Q: What does r2SCAN give for In substituting for Si in Au2Si (Fm-3m) (1 in 16)?
A: The electronic density of states near the Fermi level (within about 0.4 eV) is 0.348 states/eV per atom.

Task: estimate the PBEsol result for VCsS3 (100) (P-1) (t_film = 10.3 Å).
Answer: CBM depth below vacuum 4.09 eV

Task: estimate the HSE06 result for the (100) surface of HfZrTi2As2 (I4mm) (3.7 Å film) (remark: doubtful: it includes the strain energy of another functional's geometry).
Answer: specific surface energy 2.11 J/m2

Q: What does PBEsol give for AlZnCu2Sc4 (R-3m)?
A: The incompressibility is 89 GPa.

Task: estimate the r2SCAN result for the (11-20) surface of CsRbHCl (R3m) (6.8 Å film).
Answer: ionization energy 3.65 eV

Task: estimate the r2SCAN result for Ge_{As} (next to 4 In) in Ga2In3As2Sb3 (C2) (1-in-6 replacement).
Answer: substitutional energy 1.14 eV

Q: What does r2SCAN give for a (001) film of CrIr2 (about 8 Å thick ({0001} on the underlying hexagonal axes), with Au for the outermost Ir)?
A: The electronic density of states near the Fermi level (within about 0.2 eV) is 0.827 states/eV per atom, the spin polarisation of the electronic states near the Fermi level is 43.03 % and the largest on-site spin moment is 3.373 μB.

Q: What does HISS give for ZnMn2C (11-20) (R-3m) (t_film = 4.2 Å) (remark: doubtful: it includes the strain energy of another functional's geometry)?
A: The specific surface energy is 1.76 J/m2.

Q: What does MS-PBEl give for an isolated sheet of InSb2Te4 (R-3m) (1L nanosheet) (remark: doubtful)?
A: The electronic density of states near the Fermi level (within about 0.2 eV) is 0.514 states/eV per atom.

Q: What does PBEsol give for Ta_{Ti} (site 2 of 2) in Ti3La4O12 (R-3) (1-in-6 replacement)?
A: The substitutional energy is 1.37 eV.

Task: estimate the HSE06 result for In2Y3Sr (110) (Pmc2_1) (t_film = 9.3 Å) (remark: doubtful: it includes the strain energy of another functional's geometry).
Answer: specific surface energy 1.03 J/m2

Task: estimate the HSE06 result for neutral V_{Ta} (15-fold site) in Al3Ta4 (P6/mmm) (28-atom simulation cell, Al-rich chemical potentials) (remark: doubtful: it includes the strain energy of another functional's geometry).
Answer: formation energy 2.68 eV

Q: What does MACE-MPA-0 (machine-learned potential) give for TlCs4Cl5 (110) (I4) (t_film = 15.1 Å)?
A: The specific surface energy is 0.21 J/m2.

Q: What does PBEsol give for a slab cut parallel to the (110) plane of Pt2YMg (~7 Å thick, outermost Mg replaced by In)?
A: The work function is 3.96 eV.

Q: What does LDA give for neutral H_{i} in RhNa2F6 (P-31m) (27-site supercell)?
A: The net spin magnetic moment per cell is 2 μB and the largest on-site spin moment is 0.576 μB.

Task: estimate the r2SCAN result for the (11-20) surface of ZnHfN2 (R-3m) (8.3 Å film).
Answer: ionization energy 4.34 eV

Q: What does PBEsol+DMFT give for the (101) surface of MnAl (I41/amd) (6.6 Å film)?
A: The calculated band gap is 0.00 eV.

Q: What does r2SCAN+SOC give for Ge_{Sn} (site 2 of 3) in Sn3Cu2Au (P-3m1) (1-in-18 replacement)?
A: The electronic density of states near the Fermi level (within about 0.4 eV) is 0.307 states/eV per atom.

Q: What does PBEsol give for Ga4InN2As3 (11-20) (R3m) (t_film = 3.7 Å)?
A: The ionization energy is 5.46 eV.

Task: estimate the MS-PBEl result for W_{In} (site 2 of 2) in 3R-InSe (1-in-14 replacement) (remark: doubtful: the moment doesn't fit the electron count, so bands are partly filled on this k-mesh).
Answer: net spin magnetic moment per cell 1.251 μB and largest on-site spin moment 0.876 μB

Q: What does MS2 give for Te_{As} (next to 4 Al) in Al3GaN2As2 (P3m1) (1-in-8 replacement)?
A: The electronic density of states near the Fermi level (within about 0.4 eV) is 0.074 states/eV per atom.

Task: estimate the PBEsol result for Al4Ir5Hf (P4/mmm).
Answer: C33 405.4 GPa, C44 120.6 GPa, Poisson's ratio (Hill) 0.282, polycrystalline longitudinal sound velocity 5.269 km/s, polycrystalline transverse sound velocity 2.902 km/s and Debye temperature from elastic constants 399.0 K

Q: What does r2SCAN give for CoPd (P3m1)?
A: The electronic density of states near the Fermi level (within about 0.4 eV) is 0.873 states/eV per atom, the spin polarisation of the electronic states near the Fermi level is -57.80 % and the largest on-site spin moment is 2.089 μB.
When CoPd (alloy, Fm-3m) is measured, the ordered moment is 2 μB (for Co, neutron diffuse scattering).

Q: What does r2SCAN give for CrNaCs2F6 (Fm-3m)?
A: The calculated band gap is 3.50 eV.